Computed values

Measurements on W0.5Mo0.5Se2 (alloy, P63/mmc) find a smallest direct gap of 1.56 eV (optical absorption at room temperature).
Q: What does HSE06 hybrid DFT give for orthorhombic ordered W0.5Mo0.5Se2 (space group Cmm2)?
A: The computed minimum direct band gap is 1.889 eV.

Task: estimate the DFT (PBEsol) result for monoclinic TiCaCl5 (space group C2/c).
Answer: formation energy from the elements -1.94 eV per atom

Q: What does SevenNet-0 (machine-learned potential) give for CoPt7 (space group I4/mmm) (-0.8% biaxial strain in the (001) plane)?
A: The atomic volume is 15.2 Å3/atom.

Q: What does PBEsol+D3(BJ) give for Mg6SnAl (space group P4/mmm) (remark: doubtful: it includes the strain energy of another functional's geometry)?
A: The formation energy from the elements is -0.09 eV per atom.

Task: estimate the SevenNet-l3i5 (machine-learned potential) result for monoclinic ZrCu2Sr2Se5 (space group C2/m) (uniaxial strain ∥ [010]: -1.5%).
Answer: atomic volume 23.8 Å3/atom

Task: estimate the SevenNet-l3i5 (machine-learned potential) result for TiAl3-type Pd3Ta ([100] axis strained by +2.4%, remaining dimensions unchanged).
Answer: energy difference ΔE with respect to the unstrained lattice 7.244 meV atom⁻¹ and uniaxial tensile stress (negative in compression) 6.024 GPa

Q: What does HLE17 give for tetragonal silver indium selenide (AgInSe2) (space group P4_2/m) (uniaxial strain ∥ [100]: +0.5%)?
A: The orientationally averaged effective hole mass (harmonic average) is 1.687 m_e.

Q: What does SevenNet-0 (machine-learned potential) give for tetragonal NiLi3O2 (space group P4_2/mnm)?
A: The atomic volume is 11.1 Å3/atom.

Task: estimate the r2SCAN meta-GGA result for tetragonal VTaP2O10 (space group P4mm) (under an applied pressure of 6 GPa).
Answer: atomic volume 11.0 Å3/atom

Task: estimate the r2SCAN meta-GGA result for monoclinic Ag5V (space group P2/m) (under an applied pressure of 3 GPa).
Answer: density of states within about 0.4 eV of the Fermi energy 0.454 states/eV per atom and largest atomic spin magnetic moment 2.739 μ_B

Task: estimate the HSE06 hybrid DFT result for orthorhombic HfCdCu2Se2Te2 (space group Fmm2) (in the Cu2CdTiSe2Te2 lattice).
Answer: computed minimum direct band gap 1.704 eV

Q: What does r2SCAN meta-GGA give for monoclinic Al2InScCu4S4Se4 (space group C2) ((100)-plane biaxial strain: -1%)?
A: The a-axis length is 7.937 angstrom, the lattice constant b is 11.04 angstrom, the unit cell dimension c is 7.678 angstrom, the ρ is 4.503 g/cm³, the mean nearest-neighbour (NN) spacing is 2.329 angstrom and the shortest Al–neighbor distance in the first coordination shell is 2.264 angstrom.

Task: estimate the DFT (PBEsol) result for trigonal ZnSbAs (space group P3m1) (in the HgSbAs lattice).
Answer: density of states within about 0.2 eV of the Fermi energy 0.393 states/eV per atom

Task: estimate the r2SCAN meta-GGA result for NbW2AgAl5 (space group C2) (-1% biaxial strain in the (100) plane).
Answer: a-axis length 4.506 angstrom, lattice constant b 9.757 angstrom, unit cell dimension c 6.798 angstrom, ρ 8.215 g/cm³, mean nearest-neighbour (NN) spacing 2.617 angstrom and shortest Ag–neighbor distance in the first coordination shell 2.484 angstrom

Task: estimate the SevenNet-l3i5 (machine-learned potential) result for orthorhombic NiCoFe (space group Amm2).
Answer: formation energy from the elements -0.06 eV per atom

Q: What does r2SCAN meta-GGA give for Ca2NiO3F (space group P4/nmm)?
A: The isotropic aggregate VS is 3.624 km/s and the Debye temperature (elastic) is 530.0 K.

Task: estimate the PBEsol+D3(BJ) result for triclinic C6H12N2S4 (space group P-1).
Answer: formation energy from the elements -0.14 eV per atom

Q: What does mBJ give for monoclinic AgSeO2F (space group P2_1/m) (remark: doubtful)?
A: The orientationally averaged effective hole mass (harmonic average) is 3.247 m_e.

Q: What does DFT (PBEsol) give for Mg2GeO4 (space group I-42d) (+3% biaxial strain in the (001) plane, other dimensions held)?
A: The energy difference ΔE with respect to the unstrained lattice is 12.46 meV atom⁻¹ and the half-trace of the in-plane stress tensor (compression negative) is 5.629 GPa.

Q: What does r2SCAN meta-GGA give for Y4FeRuCo2 (space group Pm)?
A: The net spin moment is 0.37 μ_B/atom.

Q: What does PBEsol+DMFT give for La2Co2O5 (space group Pbam)?
A: The computed band gap is 1.18 eV.

Task: estimate the BEEF-vdW result for Ba2AgMg4Al3 (space group P-4m2).
Answer: formation energy from the elements -0.10 eV per atom

Q: What does DFT (PBEsol) give for Sr2PbSb2 (space group Cmc21) (remark: doubtful)?
A: The static k value is 26.3.

Task: estimate the PET-OMAD-S (machine-learned potential) result for orthorhombic AuAgTa3 (space group Fmm2) (atomic ordering with I4mm symmetry).
Answer: atomic volume 17.2 Å3/atom

Task: estimate the r2SCAN+D3(BJ) result for orthorhombic AuSbS2 (space group Pnma).
Answer: atomic volume 23.1 Å3/atom

Q: What does HSE06 hybrid DFT give for tetragonal PtNb (space group P4/nmm) (in the NbCu lattice) (remark: doubtful)?
A: The mean Fermi velocity ⟨vF⟩ is 6.750 10⁵ m/s.

Task: estimate the rVV10 result for monoclinic C6H5AsO3 (space group P2_1/m) (under an applied pressure of 1 GPa).
Answer: orientationally averaged effective hole mass (harmonic average) 2.624 m_e

Q: What does GW (G₀W₀@r2SCAN) give for MgCd4S2Se3 (space group R3m)?
A: The computed minimum direct band gap is 1.910 eV.

Q: What does r2SCAN meta-GGA give for Ca3Ag4In2 (space group C2/m) (+1.2% uniaxial strain along [100])?
A: The atomic volume is 24.7 Å3/atom.

Q: What does DFT (PBEsol) give for Rb2AgNiF6 (space group Fm-3m)?
A: The net spin moment is 0.10 μ_B/atom.

Q: What does mBEEF give for rhombohedral Al4CuRu2 (space group R-3m)?
A: The density of states within about 0.2 eV of the Fermi energy is 0.270 states/eV per atom.

Q: What does DFT (PBEsol) give for hexagonal In3Cu2Ti3 (space group P-62m) ((0001)-plane biaxial strain: +0.8%)?
A: The atomic volume is 17.0 Å3/atom.